Computed values

Calculations on WC-type tungsten mononitride (at 8 GPa) with r²SCAN yield a DOS near EF (about ±0.2 eV) of 0.481 states/eV per atom and a Fermi-surface average of vF of 7.496 10⁵ m/s.
With WC, we obtain for a sheet of Mn4Se3Te (remark: doubtful) a vacuum work function of 4.07 eV.
Calculations on Zr3Hf2O10 [#12] (on the lattice of Zr3Ti2O10) with DFT-LDA yield a conduction-band effective mass of 0.73 m_0.
Calculations on TeO2 [P42/mnm] with PBE+D3(BJ) (remark: doubtful) yield a DOS near EF (about ±0.2 eV) of 0.043 states/eV per atom.
Calculations on a sheet of Bi2Sc2SeTe5 with GGA-PBE (remark: doubtful) yield an electron affinity χ of 3.50 eV.
Calculations on Pd3Cd4 [#12] with GGA-PBE yield a theoretical band gap Eg of 0.00 eV.
With CHGNet 0.3.0 (machine-learned potential), we obtain for Nb2O5 [Pmmn] (-2% uniaxial strain along [001]) a strain energy of 3.447 meV per atom and an axial stress under uniaxial loading (tensile positive) of -4.228 GPa.
Calculations on a 2D sheet of bismuth telluroiodide (+2% biaxial strain in its plane) with BLYP (remark: doubtful) yield an ionization potential of 5.92 eV.
Calculations on Ca3NP [#221] with MACE-MPA-0 (machine-learned potential) yield a bulk modulus B of 69 GPa.
With HSE, we obtain for In4Se3S [P3m1] a theoretical minimum vertical band gap of 1.257 eV.
Calculations on FeMo2 [#164] (P-3m1 order with 50% unlike pairs) with vdW-DF-cx yield a DOS near EF (about ±0.4 eV) of 0.781 states/eV per atom, a spin polarisation near the Fermi level of 14.01 %, a largest atomic spin magnetic moment of 2.363 μB and an energy relative to the P-3m1 ordering with 67% unlike pairs of -15.36 meV per atom.
With GGA-PBEsol, we obtain for wurtzite magnesium telluride (-3% biaxial strain in the (0001) plane) a strain energy of 11.54 meV per atom and a mean in-plane stress σ∥ (positive = tensile) of -1.875 GPa.
Calculations on Si3C [#156] (+1.6% biaxial strain in the (0001) plane) with r²SCAN yield a cell parameter a of 3.475 Å, a length of lattice vector c of 17.72 Å, a ρ of 2.588 g cm⁻³, an average nearest-neighbor distance ⟨dNN⟩ of 2.053 Å, a smallest first-neighbour distance of silicon of 1.925 Å and a maximum distance from Si to its first-shell neighbors of 2.353 Å.
With DFT-LDA, we obtain for Pb2TiHfO6 [#25] (-3% biaxial strain in the (001) plane) a cell parameter a of 3.862 Å, a lattice constant b of 7.638 Å, a length of lattice vector c of 4.358 Å, a ρ of 9.516 g cm⁻³, an average nearest-neighbor distance ⟨dNN⟩ of 2.010 Å and a smallest first-neighbour distance of titanium of 1.763 Å.
Calculations on Al8Te2Se5S [#6] (+1.5% uniaxial strain along [100]) with PBE+D3(BJ) yield a conduction-band effective mass of 0.45 m_0.
With GGA-PBEsol, we obtain for silver an atomic volume of 16.6 Å³ per atom. Experiment gives Ag (Fm-3m) a volume of 17.06 Å³/atom (diffraction).